Computed values

DFT (PBEsol) run on Br4 Cl2 Cs1 Li1 Te1 [C2, monoclinic] finished: modulus of rigidity (Hill average) = 4.33 GPa, E_VRH = 11.57 GPa, Hill-averaged Poisson ratio = 0.337, longitudinal wave velocity of the polycrystalline aggregate = 2.278 km/s, transverse wave speed c_T in a polycrystalline solid = 1.128 km/s
DFT (r2SCAN) run on As2O3 (arsenious oxide) [P-42_1c, tetragonal] finished: D_calc = 4.013 g/cm3, mean NN distance = 1.804 Å, lattice constant a = 7.961 Å, c = 5.168 Å, mean bond length between the As site and its 5 nearest neighbours = 2.237 Å; vs lab value: As2O3 (arsenolite, Fd-3m): density = 3.865 g/cm³ (X-ray density)
DSH run on C6H12N2PdS4 [P-1, triclinic], -1% biaxial strain in the (100) plane finished: calculated lowest direct bandgap = 5.023 eV
DFT (PBEsol) run on Ge2SeTe [Cm], +3% biaxial strain in the (001) plane, other dimensions held finished: strain energy = 12.45 meV atom⁻¹, average in-plane stress (tensile positive) = 2.646 GPa
DFT (r2SCAN) run on β-iron monoboride (remark: doubtful) finished: volume per atom = 8.2 Å³/atom; vs lab value: volume = 8.23 Å³/atom (300 K, diffraction)
DFT (PBEsol) run on Co4AgRu5 [P4/mmm] finished: C13 = 205.2 GPa, C33 = 367.0 GPa, C44 = 163.2 GPa, maximum local spin moment = 0.787 μB, Hill-averaged Poisson ratio = 0.288, longitudinal wave velocity of the polycrystalline aggregate = 6.226 km/s
HISS run on Mg3 Tm1 [Pm-3m, cubic] (remark: doubtful: the run may have ended in a false, metastable or unconverged electronic or spin state) finished: net magnetic moment μ = 0.25 Bohr magnetons per atom
DFT (r2SCAN) run on Al2 In1 Sb3 [Imm2, orthorhombic], +0.75% shear strain between [010] and [100] finished: lowest zone-center optical phonon frequency (negative if imaginary) = 52.55 cm⁻¹
RPA@r²SCAN run on Ca2MgO3 [P-3m1] (remark: doubtful: it includes the strain energy of another functional's geometry) finished: heat of formation = -3.10 eV atom⁻¹
DFT (PBEsol) run on YMnFeSi2 [C2] finished: electronic DOS in a window of about ±0.4 eV centered on the Fermi energy = 0.762 states/eV per atom, degree of spin polarisation around E_F = -33.27 %, maximum local spin moment = 1.946 μB, ΔE relative to the I-4m2 configuration = 13.25 meV atom⁻¹
DFT (r2SCAN) run on Pt1 Zn8 [I4/mmm, tetragonal] finished: volume per atom = 14.0 Å³/atom
DFT (r2SCAN) run on Ag7 Ga1 [Fmmm, orthorhombic] finished: Debye temperature (elastic) = 199.5 K
DFT (r2SCAN) run on P5 Ta4 [I4/m, tetragonal] finished: D_calc = 9.559 g/cm3, mean NN distance = 2.491 Å, lattice constant a = 7.848 Å, c = 4.956 Å, average distance from the P site to its first coordination shell = 2.522 Å
hybrid DFT (HSE06) run on InBi (indium monobismuthide) [P-6m2, hexagonal], +1% uniaxial strain along [0001] (remark: doubtful: it relaxed to a cell whose proportions differ from the given one's by over 8%) finished: electronic DOS in a window of about ±0.2 eV centered on the Fermi energy = 0.445 states/eV per atom, mean Fermi speed = 12.04 10⁵ m/s, strain energy = 1.066 meV atom⁻¹, applied uniaxial stress (σ > 0 for tension) = 0.900 GPa
PET-MAD-S 1.6+D3(BJ) (machine-learned potential) run on MgZn3S3Te [P3m1] finished: heat of formation = -1.04 eV atom⁻¹
DFT (PBEsol) run on Al1 Fe1 O3 [R3c, rhombohedral] (remark: not the ground state) finished: maximum local spin moment = 4.001 μB